Computed values

r²SCAN+D3(BJ) gives monoclinic C28H22O2S4 (P2_1/c, #14) (under an applied pressure of 1 GPa) a lattice constant a of 10.43 Å, a lattice constant b of 5.290 Å, a density of 1.561 g/cm³, a mean distance to the nearest neighbour of 1.191 Å, a shortest distance from C to its first shell of neighbours of 1.077 Å and a longest distance from C to its first shell of neighbours of 1.438 Å. Measurements on C28H22O2S4 (P21/c) find a = 10.771, b = 5.514, c = 20.877 Å (single crystal, 293 K, single-crystal X-ray diffraction, on the paper's own axes).